First-principles data

crystal, space group, system, method, remark, result, measured
Ga2AlB3N2P4, No. 8, (001) in-plane biaxial strain of +1.5%, PET-OMAD-S (machine-learned potential), -, volume 13.2 Å³/atom, -
Zr6ScGa2O3, No. 12, -, MACE-MPA-0 (machine-learned potential), -, bulk modulus 132 GPa, -
W, Ibam, -, GFN1-xTB (tight binding), -, volume 17.7 Å³/atom, "W (Im-3m): volume = 15.85 Å³/atom (298 K, diffraction)"
Ba4BiAsO8, Cmmm, -, SevenNet-0+D3(BJ) (machine-learned potential), -, lowest optical phonon at the zone centre (negative if imaginary) 31.97 cm⁻¹, -
CsKCa2P2, No. 99, -, DFT (PBEsol), -, mean electron effective mass 0.29 m_e, -
BaCdS2O8, No. 148, -, MACE-MPA-0 (machine-learned potential), -, lowest optical phonon at the zone centre (negative if imaginary) 67.66 cm⁻¹, -
orthorhombic BaSi2, -, under uniaxial strain of +1.5% in the [001] direction, DFT (r2SCAN), doubtful, mean electronic relative permittivity 10.17; long-wavelength refractive index (mean over directions) 3.188, -
LiAgB2Te4, No. 82, -, hybrid DFT (HSE06), -, lowest optical phonon at the zone centre (negative if imaginary) 47.79 cm⁻¹, -
Si4GeC3, No. 8, -, vdW-DF3-opt2, -, density of states within about 0.4 eV of the Fermi level 0.164 states/eV per atom, -
OsB, I41md, -, hybrid DFT (HSE06), -, density of states within about 0.2 eV of the Fermi level 0.389 states/eV per atom; mean Fermi velocity 5.181 10⁵ m/s, -
CdAlSbTe, No. 160, -, DFT (PBEsol), without LO-TO splitting, highest zone-center phonon frequency 302 cm-1, -
HfFe5, No. 216, under uniaxial strain of +2.4% in the [110] direction, hybrid DFT (HSE06), -, volume 14.0 Å³/atom, -
BaBi2O4, Cmcm, -, WC, -, calculated smallest direct gap 1.430 eV, -
BiGaO3, No. 8, (001) in-plane biaxial strain of -1%, hybrid DFT (HSE06), -, calculated band gap 3.37 eV, -
Hf3MoC4, No. 65, -, MACE-MPA-0 (machine-learned potential), -, bulk modulus 305 GPa, -
La2InGa3Al4, No. 38, under uniaxial strain of -0.8% in the [001] direction, hybrid DFT (HSE06), -, calculated band gap 0.00 eV, -
In3AlP3As, No. 38, (010) in-plane biaxial strain of -2.4%, r²SCAN+D3(BJ)-ATM, -, "energy relative to the unstrained cell 12.79 meV/atom; mean in-plane stress, positive in tension -3.488 GPa", -
HfAlC2, No. 123, under uniaxial strain of -1.2% in the [001] direction, DFT (PBEsol), -, "density of states within about 0.2 eV of the Fermi level 0.588 states/eV per atom; mean Fermi velocity 4.459 10⁵ m/s; energy relative to the unstrained cell 1.600 meV/atom; uniaxial stress, positive in tension -3.852 GPa", -
CuMgPtSb, No. 216, -, hybrid DFT (HSE06), -, formation energy -0.41 eV/atom, -
CsK2BiF6, No. 146, -, GW (G0W0 from r²SCAN), -, calculated band gap 7.77 eV, -
LiRuSb2O6, No. 146, -, DFT (PBEsol), -, volume 12.1 Å³/atom, -
Zr4NiCo, No. 97, -, mBEEF, -, density of states within about 0.2 eV of the Fermi level 1.114 states/eV per atom, -
2H-WSe2, P63/mmc, +4.5% shear strain between [1-100] and [11-20], HSE06+D3, -, calculated band gap 1.51 eV, WSe2 (P63/mmc): band gap = 1.2 eV (n-type)
WMoSi2, No. 44, same cell size and shape as WTiSi2, HISS, -, density of states within about 0.2 eV of the Fermi level 0.542 states/eV per atom; mean Fermi velocity 6.403 10⁵ m/s, -
ZrN, No. 189, -, DFT-LDA, -, density of states within about 0.2 eV of the Fermi level 0.687 states/eV per atom, -
LaBS3, C2/m, -, PET-OMAD-S (machine-learned potential), without LO-TO splitting, highest zone-center phonon frequency 677 cm-1, -
YScO4, No. 8, (010) in-plane biaxial strain of -1%, DFT (PBEsol), -, volume 11.4 Å³/atom, -
InB4Sb5, No. 44, -, PET-OMAD-S (machine-learned potential), without LO-TO splitting, highest zone-center phonon frequency 601 cm-1, -
Pb4CdSTe4, R-3m, -0.8% biaxial strain in the (0001) plane, DFT (PBEsol), -, volume 30.2 Å³/atom, -
CsK2I3, P-3m1, -, DFT (PBEsol), -, lowest optical phonon at the zone centre (negative if imaginary) 37.08 cm⁻¹, -
SiO2, No. 182, under +2.25% shear between [11-20] and [1-100], DFT (PBEsol), "doubtful: the cells may differ in a second way, such as a distortion that only some of them made, so their differences needn't come from the stated change", mean electronic relative permittivity 2.178, "unstrained SiO2 (α-quartz, P3121): electronic permittivity = 2.4"
NaMgAs, F-43m, on the lattice of NaMgSb, M08-HX, -, calculated band gap 2.88 eV, -